PBEsol gives Sc2InN3 (P2/m) a calculated energy band gap of 0.7 eV.

GFN1-xTB (tight binding) predicts that B4P3N (Imm2) (biaxially strained by +2% in the (010) plane) has a lowest optical phonon frequency at Γ (imaginary shown as negative) of -167.7 cm-1.

r2SCAN predicts that CdMgSTe (Pmm2) (-2.25% biaxial strain in the (100) plane) has a static dielectric constant ε_0 of 8.

r2SCAN predicts that InGaNAs (Pmn21) has a lowest optical phonon frequency at Γ (imaginary shown as negative) of 62.01 cm-1.

LDA predicts that ScInSb2Se6 (Pm) has an arithmetic mean of the Voigt and Reuss shear moduli of 17.50 GPa, an aggregate Young's modulus Y (VRH) of 45.55 GPa, a frequency of the highest optical mode at Γ in the computed cell of 255.9 cm-1 and a ν_H of 0.301.

HISS predicts that Zr2Ni2Sn (Cmmm) (+1.5% biaxial strain in the (010) plane) has a density of states N(E) averaged over approximately E_F ± 0.2 eV of 0.441 states/eV per atom, an energy relative to the unstrained structure of 6.499 meV per atom and a mean in-plane normal stress in the tension-positive convention of 3.760 GPa.

r2SCAN+D3(BJ)-ATM predicts that Ba2SrSeO6 (Fm-3m) has a static dielectric constant ε_0 of 16.

PBEsol gives CaZrBi2 (R-3m) (+2.4% uniaxial strain along [1-100], other dimensions held) a density of states N(E) averaged over approximately E_F ± 0.2 eV of 0.280 states/eV per atom, a mean magnitude of the group velocity on the Fermi surface of 5.588 10⁵ m/s, an energy relative to the unstrained structure of 4.413 meV per atom and a uniaxial stress (+ tensile, − compressive) of 1.974 GPa.

EAM (force field) predicts that NiCuAl2 (R3m) (remark: doubtful: it relaxed to a cell whose proportions differ from the given one's by over 8%) has a bulk modulus of 77 GPa.

DD-RSH-CAM gives LaCuOS (P4/nmm) (at 5 GPa) a calculated minimum direct band gap of 3.459 eV. In the lab, LaCuOS (tetragonal layered LaCuOS-type, P4/nmm) at ambient pressure shows a band gap of 3.14 eV (powder, optical absorption edge).

HSE06 predicts that NaCu2PSeS3 (Cm) has an average distance between S and its 3 nearest neighbours of 2.252 angstrom and an average distance between Se and its 3 nearest neighbours of 2.397 angstrom.

LDA gives 2H-WTe2 (biaxially strained by +2.4% in the (0001) plane) an energy relative to the unstrained structure of 13.80 meV per atom and a mean in-plane normal stress in the tension-positive convention of 3.707 GPa.